Task: estimate the AM05 result for LiMg [P-6m2].
Answer: volume 21 Å³/atom

Q: What does DFT (r2SCAN) give for Na$_{2}$LiAs [P6$_{3}$/mmc]?
A: The volume is 21 Å³/atom.

Task: estimate the BEEF-vdW result for Ir$_{5}$Pt$_{3}$ [P4/mmm].
Answer: volume 15 Å³/atom

Q: What does PET-OMAD-S (machine-learned potential) give for Ag$_{2}$HgSnS$_{2}$Se$_{2}$ [Fmm2] (-2.4% biaxial strain parallel to (001))?
A: The volume is 25 Å³/atom.

Task: estimate the DFT-PBEsol result for CdHg$_{5}$S$_{2}$Se$_{4}$ [P1].
Answer: volume 28 Å³/atom

Task: estimate the DFT-PBEsol result for MgCuAl [P-62m].
Answer: volume 16 Å³/atom

Q: What does optPBE-vdW give for TaNbPd [P4/nmm]?
A: The volume is 17 Å³/atom.

Q: What does vdW-DF give for 4H-ZnS [P6$_{3}$mc] (-0.5% uniaxial deformation along [0001])?
A: The volume is 21 Å³/atom.
As measured, unstrained ZnS (4-layer polytype, P63mc) has a volume of 19.81 Å³/atom (diffraction).

Q: What does DFT (r2SCAN) give for LaY$_{2}$ZrO [P4/mmm]?
A: The volume is 24 Å³/atom.

Q: What does DFT (r2SCAN) give for B2 CoTi [Pm-3m]?
A: The volume is 13 Å³/atom.

Q: What does revTPSS give for Y2RuSi [P4/mmm]?
A: The volume is 20 Å³/atom.

Task: estimate the rev-vdW-DF2 result for Cu$_{2}$VS$_{4}$ [P-42m].
Answer: volume 21 Å³/atom

Task: estimate the DFT-PBEsol result for La$_{3}$Ga$_{2}$ [I4/mmm] (+1.5% biaxial strain parallel to (001)).
Answer: volume 27 Å³/atom

Task: estimate the DFT (r2SCAN) result for AcInSe$_{2}$ [P2$_{1}$/m].
Answer: volume 29 Å³/atom

Q: What does DFT-PBEsol give for NbSi$_{3}$CGe$_{3}$ [Amm2]?
A: The volume is 15 Å³/atom.

Task: estimate the PET-OMat-S (machine-learned potential) result for HfNbSi$_{2}$As$_{2}$ [P4mm].
Answer: volume 17 Å³/atom

Q: What does PBEsol+D3 give for Ba2AlInO5 [Fmm2]?
A: The volume is 15 Å³/atom.
Experimentally, Ba2AlInO5 (P63/mmc) has a volume of 15.78 Å³/atom (diffraction).

Task: estimate the hybrid DFT (HSE06) result for BaTiAs2O8 [C2/m].
Answer: volume 15 Å³/atom

Q: What does SevenNet-0 (machine-learned potential) give for La4Al2O [I4/mmm]?
A: The volume is 29 Å³/atom.

Q: What does vdW-DF3-opt1 give for K$_{2}$AlH$_{5}$ [P4/mmm]?
A: The volume is 15 Å³/atom.

Q: What does DFT (r2SCAN) give for InGa$_{2}$Al$_{3}$As$_{6}$ [P3m1]?
A: The volume is 24 Å³/atom.

Task: estimate the PET-MAD-S 1.6+D3(BJ) (machine-learned potential) result for Sc$_{2}$InGaN$_{4}$ [Cmmm].
Answer: volume 11 Å³/atom

Q: What does PET-OMAD-S (machine-learned potential) give for TiP-type ZrAs [P6$_{3}$/mmc] (under 10 GPa pressure)?
A: The volume is 18 Å³/atom.
Measurements on ZrAs (P63/mmc) at ambient pressure find a volume of 20.16 Å³/atom (diffraction).

Task: estimate the MACE-MPA-0 (machine-learned potential) result for Ba$_{2}$CuNiGe$_{6}$ [Amm2].
Answer: volume 21 Å³/atom